DFT results

When Zn5Se4Te (space group R3m) is calculated with vdW-DF-cx, the ΔHf is -0.54 eV/atom.

We ran DFT (PBEsol) on ScInAl2N4 (space group Cm) and found that its relative permittivity εr (electronic contribution, averaged over directions) is 7.416 and its orientationally averaged refractive index in the long-wavelength limit is 2.723.

We ran hybrid DFT (HSE06) on Ba4MgTe5 (space group R-3m) and found that its theoretical lowest direct band-gap energy E_dir is 2.544 eV.

When AuAs (space group I4/mmm) (on the lattice of AuSb) is calculated with HSEsol, the theoretical E_gap is 0.00 eV.

When H2As2ZrO6 (space group P-3m1) is calculated with OFR2, the theoretical E_gap is 4.24 eV.

When rutile molybdenum dioxide is calculated with DFT (r2SCAN), the DOS within ~0.2 eV of EF is 0.208 states/eV per atom, the spin polarisation near the Fermi level is 100 % and the largest local magnetic moment (spin contribution) is 1.365 Bohr magnetons.

In the lab, LiNb3O8 (P21/c) shows a band gap of 3.71 eV (powder, diffuse reflectance). When LiNb3O8 (space group Cm) is calculated with hybrid DFT (HSE06), the theoretical lowest direct band-gap energy E_dir is 3.880 eV.

We ran PET-MAD-S 1.6 (machine-learned potential) on Ag4Hg (space group Immm) and found that its V/N is 18.3 A^3/atom.

When elpasolite cesium lithium yttrium chloride (space group Fm-3m) is calculated with DFT (PBEsol), the lowest zone-center optical phonon frequency (negative if imaginary) is 42.43 cm^-1.

When Ti2Pt2PbSi (space group P-4m2) is calculated with PET-OMAD-S (machine-learned potential), the V/N is 18.5 A^3/atom.

We ran HSE12 on MgLaY (space group I4mm) (+3.38% shear strain between [110] and [001]) and found that its theoretical E_gap is 0.00 eV.

In experiments on MgSiO3 (enstatite, Pbca), the formation enthalpy is -3.2129 eV/atom (298 K). When post-perovskite magnesium metasilicate is calculated with DFT (r2SCAN), the ΔHf is -2.87 eV/atom.

When YScIn2N4 (space group I-4m2) (+1.5% biaxial strain in the (001) plane) is calculated with B1WC, the theoretical lowest direct band-gap energy E_dir is 2.346 eV.

When BaSr2S3 (space group Immm) is calculated with MS1, the V/N is 31.5 A^3/atom.

When monoclinic wolframite-type CuWO4 (space group P2/c) (+1% biaxial strain in the (010) plane) is calculated with DFT (r2SCAN) (remark: not the ground state), the net magnetic moment μ is 0.17 μ_B/atom.

We ran DFT (r2SCAN) on Mg2HgZn2Se5 (space group I-4m2) (at 1.5 GPa) and found that its V/N is 24.8 A^3/atom.

When SrAuAs (space group P-6m2) is calculated with DFT (r2SCAN), the DOS within ~0.2 eV of EF is 0.058 states/eV per atom.

We ran DFT (r2SCAN) on Ti2AgAl3 (space group Cmmm) and found that its ΔHf is -0.36 eV/atom.

We ran DFT (r2SCAN) on LiInTe2 (space group P-3m1) (remark: without LO-TO splitting) and found that its highest Γ-point phonon frequency is 235 cm^-1.

When CrB-type nickel monoboride (-3% uniaxial strain along [010]) is calculated with MACE-MPA-0 (machine-learned potential), the lowest zone-center optical phonon frequency (negative if imaginary) is 206.0 cm^-1.

When AlAsSiSe (space group P3m1) (+2% uniaxial strain along [11-20]) is calculated with optB88-vdW, the lowest zone-center optical phonon frequency (negative if imaginary) is 66.92 cm^-1.

When LaYSc2Au4Ga4 (space group C2/m) is calculated with r²SCAN+D3(BJ)-ATM, the DOS within ~0.4 eV of EF is 0.429 states/eV per atom.

When spinel magnesium indium selenide is calculated with evGW0@r²SCAN, the theoretical lowest direct band-gap energy E_dir is 2.016 eV.

We ran DFT (r2SCAN) on La3Te2S (space group P-3m1) and found that its room-temperature resistivity is 45.9 μΩ-cm.

In the lab, NaBr (Fm-3m) shows a band gap of 7.1 eV. We ran sX-LDA on NaBr (sodium bromide) (space group P42/mnm) and found that its theoretical E_gap is 4.78 eV.

When Al4CO4 (aluminum tetraoxycarbide) (space group Cmc21) (+1% biaxial strain in the (001) plane, other dimensions held) is calculated with DFT (LDA), the theoretical lowest direct band-gap energy E_dir is 4.060 eV.

We ran hybrid DFT (HSE06) on BaCa2Ta2O8 (space group R3m) (remark: doubtful: it includes the strain energy of another functional's geometry) and found that its alloy formation enthalpy from the R-3m parent compounds Ba3Ta2O8 and Ca3Ta2O8 is 59.39 meV/atom.

When Sc2CuGa (space group P4/mmm) is calculated with r²SCAN+rVV10 (remark: doubtful), the average band velocity magnitude at EF is 3.612 10⁵ m/s.

When VIr2Zn (space group P4/mmm) (+2% biaxial strain in the (001) plane, other dimensions held) is calculated with hybrid DFT (HSE06), the DOS within ~0.2 eV of EF is 0.424 states/eV per atom, the average band velocity magnitude at EF is 6.254 10⁵ m/s, the E(ε) − E(0) is 18.22 meV/atom and the direction-averaged in-plane stress σip (positive for tension) is 10.24 GPa.

When ZrTa2C (space group C2/m) is calculated with DFT (PBEsol), the length of lattice vector a is 4.780 Å, the lattice constant b is 8.698 Å, the unit-cell parameter c is 3.059 Å, the ρ is 12.15 g/cc, the average nearest-neighbor distance is 2.197 Å and the mean nearest-neighbour (NN) distance of carbon for a coordination number of 6 is 2.218 Å.

We ran HSE12 on AlPbO3 (space group P-31m) and found that its theoretical E_gap is 1.82 eV.

When Sc2PdCuAl4 (space group Amm2) (on the lattice of Y2PdCuAl4) is calculated with N12, the DOS within ~0.2 eV of EF is 0.368 states/eV per atom.